{"compound": "Sn2MgK2S6", "space_group": "C2/m", "method": "r²SCAN+rVV10", "elastic constant (C46) [GPa]": 5.5}
{"compound": "Zr5BaN7", "space_group": "Cmcm", "method": "r2SCAN meta-GGA", "states at the Fermi level [per eV per atom]": 0.15}
{"compound": "Co3Cu3Te8", "space_group": "R-3m", "method": "r2SCAN meta-GGA", "plasma frequency [eV]": 3.13, "rms Fermi velocity [×10⁵ m/s]": 4.65, "resistivity times mean free path [×10⁻¹⁶ Ω m²]": 24.6, "lowest plasma frequency [eV]": 3.05, "highest plasma frequency [eV]": 3.18, "resistivity times mean free path along best axis [×10⁻¹⁶ Ω m²]": 23.0}
{"compound": "NiSi2", "space_group": "Cmce", "method": "r2SCAN meta-GGA", "plasma frequency [eV]": 4.16, "rms Fermi velocity [×10⁵ m/s]": 5.30, "resistivity times mean free path [×10⁻¹⁶ Ω m²]": 16.8, "lowest plasma frequency [eV]": 3.29, "highest plasma frequency [eV]": 4.61, "resistivity times mean free path along best axis [×10⁻¹⁶ Ω m²]": 14.7, "experiment": "NiSi2 (Fm-3m): plasma energy = 4.6 eV (Drude fit to optical constants)"}
{"compound": "AuY", "space_group": "Pnma", "method": "r2SCAN meta-GGA", "resistivity times mean free path along worst axis [×10⁻¹⁶ Ω m²]": 21.9}
{"compound": "SnPt3La4", "space_group": "Pmm2", "method": "r2SCAN meta-GGA", "unscreened plasma energy of free electrons [eV]": 3.43, "least unscreened plasma energy over polarisations [eV]": 1.71, "lowest plasmon [eV]": 11.82, "sunlight absorbed by an opaque piece [%]": 47, "daylight through a 10 nm film [%]": 31, "width of hyperbolic range [eV]": 0.00}
{"compound": "Ti5Mn3Sr7BaO24", "space_group": "Cm", "method": "r²SCAN+U", "distance to the next valence band of its spin [eV]": 0.00}
{"compound": "In9Ni2Ca", "space_group": "P6/mmm", "method": "r2SCAN meta-GGA", "shear modulus [GPa]": 13.7, "Young's modulus [GPa]": 38.1, "Poisson ratio": 0.39, "density [g/cm³]": 7.08, "hydrostatic bulk modulus [GPa]": 57.8, "universal anisotropy index": 1.1}